Crystal & Symmetry & Case & Theory & Remark & Result & observed \\
\hline
ordered TiS₀.₂₅Se₁.₅Te₀.₂₅ & P3m1 & - & rev-vdW-DF2 & - & calculated band gap 0.00 eV & - \\
titanic chloride & P2/c & - & r2SCAN+D3(BJ) & - & volume 24.5 Å^3/atom & TiCl4 (P21/c): volume = 29.62 Å³/atom (150 K, diffraction) \\
γ-lithium orthovanadate & - & uniaxial strain ε = +3% along [001] & DFT (r2SCAN) & - & length of lattice vector a 10.73 Å; b-axis lattice constant 6.252 Å; unit-cell parameter c 5.199 Å; density ρ 2.584 g/cc; mean nearest-neighbour (NN) spacing 1.803 Å; minimum first-shell distance around O 1.712 Å & - \\
ordered K₀.₈Na₀.₂Cl & Immm & external pressure of 4 GPa & SevenNet-0 (machine-learned potential) & - & volume 26.2 Å^3/atom & - \\
ZrWSi₄ & C2/m & - & PET-MAD-S 1.6 (machine-learned potential) & - & volume 15.1 Å^3/atom & - \\
TiMoS₂Te₂ & P6̄m2 & (0001) plane strained biaxially by -1.5% & r2SCAN+rVV10 & - & DOS near EF (about ±0.2 eV) 0.631 states/eV per atom; spin polarization near the Fermi level 33.70 %; largest on-site spin moment 0.202 Bohr magnetons & - \\
Pb3ZrSn2O9 & Pmm2 & -0.5% biaxial strain in the (001) plane & DFT (r2SCAN) & - & maximum first-shell O–neighbour separation r_max 2.218 Å; strain component in the direction normal to (001) 0.472 % & - \\
SnCuO₂ & Pm & - & DFT-PBE & - & volume 13.7 Å^3/atom & - \\
NaNiHf₂F₁₁ & C2/m & - & DFT (r2SCAN) & - & net magnetic moment μ 0.13 μB/atom & - \\
Hf₃N₂ & R3m & (0001) plane strained biaxially by -0.75% & DFT-PBE & - & strain component in the direction normal to (0001) 0.508 % & - \\
forsterite (magnesium orthosilicate) & Pnma & external pressure of 5 GPa & DFT (r2SCAN) & - & length of lattice vector a 10.01 Å; b-axis lattice constant 5.891 Å; unit-cell parameter c 4.711 Å; density ρ 3.364 g/cc; mean nearest-neighbour (NN) spacing 1.743 Å; minimum first-shell distance around Mg 2.014 Å & Mg2SiO4 (Pnma): a = 10.201, b = 5.984, c = 4.755 Å (diffraction, on the paper's own axes); Mg2SiO4 (forsterite, Pnma) at ambient pressure: density = 3.224 g/cm³ (single crystal, 298 K) \\
CeZr & R3̄m & - & DFT-PBEsol & - & length of lattice vector a 3.207 Å; unit-cell parameter c 16.11 Å; density ρ 8.032 g/cc; mean nearest-neighbour (NN) spacing 3.207 Å; minimum first-shell distance around Ce 3.207 Å; maximum first-shell Ce–neighbour separation r_max 3.261 Å & - \\
NaLiSbNbS₆ & R3 & uniaxial strain ε = +3% along [0001] & PET-OMAD-S (machine-learned potential) & - & energy relative to the unstrained structure 1.714 meV atom⁻¹; stress along the uniaxial loading direction (positive for tension) 0.720 GPa & - \\
Nb5P6 & P63/mcm & -1.5% biaxial strain in the (0001) plane & PET-MAD-S 1.6 (machine-learned potential) & - & energy relative to the unstrained structure 4.676 meV atom⁻¹; average in-plane stress (σxx + σyy)/2 (tensile > 0) -3.029 GPa & - \\
MoSSe & P-3m1 & -3% biaxial strain in the (0001) plane & PBE+D3(BJ) & without LO-TO splitting & top zone-centre optical mode 452 cm-1 & MoSSe (Janus 2H-type monolayer, P3m1): highest zone-centre phonon = 441 cm⁻¹ (monolayer, 298 K, Raman) \\
Mg₂SnS₄ & Pnma & - & HSE06@PBE & - & calculated band gap 3.10 eV & band gap = 2.05 eV (orthorhombic, approximate) \\
Ru₂CoIrSi₈ & R3m & - & r2SCAN+rVV10 & - & DOS near EF (about ±0.4 eV) 0.392 states/eV per atom & - \\
AgScTe2 & I-42d & at 1 GPa & DFT-PBE & - & density ρ 5.023 g/cc; mean nearest-neighbour (NN) spacing 2.795 Å; shortest Ag nearest-neighbor distance 2.805 Å & - \\
CrMnO₄ & Cmmm & - & DFT (r2SCAN) & - & net magnetic moment μ 0.17 μB/atom & Mn0.5Cr0.5O2 (alloy, orthorhombically distorted rutile, CaCl2 type, Pnnm): saturation moment per atom = 0.107 μB \\
wolframite-type zinc tungstate & - & - & DFT-PBE & - & electron band mass 1.34 m0 & - \\
HfSnS₄ & - & 2D sheet & DFT-PBE & - & conduction band minimum below the vacuum level 6.25 eV & - \\
Ba3TiO5 & I4/mcm & - & RPBE & doubtful: it includes the strain energy of another functional's geometry & ΔHf -2.70 eV per atom & - \\
CdZn₂S₂Te & P3m1 & (112̄0) plane strained biaxially by -0.5% & DFT-PBEsol & - & length of lattice vector a 4.034 Å; unit-cell parameter c 20.04 Å; density ρ 5.088 g/cc; mean nearest-neighbour (NN) spacing 2.424 Å; minimum first-shell distance around Cd 2.502 Å; maximum first-shell Cd–neighbour separation r_max 2.740 Å & - \\
zirconium germanate & P4̄2₁m & - & DFT-PBEsol & - & volume 11.1 Å^3/atom & ZrGeO4 (I41/a): volume = 10.41 Å³/atom (diffraction) \\
ordered In₀.₅Ga₀.₅S₀.₂₅Se₀.₇₅ & P3m1 & - & PBE+D3(BJ) & - & volume 26.1 Å^3/atom & - \\
CoNi₂Si₆ & Immm & (001) plane strained biaxially by -1.5% & DFT-PBEsol & - & volume 12.5 Å^3/atom & - \\
AgCu₄ & C2/m & - & DFT (r2SCAN) & - & length of lattice vector a 8.761 Å; b-axis lattice constant 2.680 Å; unit-cell parameter c 6.429 Å; density ρ 9.470 g/cc; mean nearest-neighbour (NN) spacing 2.517 Å; conventional unit-cell parameter β 122.7 ° & - \\
La2FeAlO6 & P4/mmm & - & HSEsol & doubtful & net magnetic moment μ 0.19 μB/atom & - \\
ordered Sn₀.₅Ge₀.₅O₂ & Cmmm & - & GW (G₀W₀@PBE) & - & calculated band gap 2.64 eV & - \\
ordered CoPtSi₀.₅Ge₀.₅ & P6̄m2 & - & DFT (r2SCAN) & doubtful: it includes the strain energy of another functional's geometry & ΔHf -0.24 eV per atom & - \\
WMoS2Se2 & P-6m2 & +3% biaxial strain in the (0001) plane & PET-OMat-S+D3(BJ) (machine-learned potential) & - & min. optical phonon freq. at Γ (imag. as negative) 26.99 cm-1 & - \\
TiTaRu2 & P4/mmm & - & DFT-PBEsol & - & volume 14.8 Å^3/atom & - \\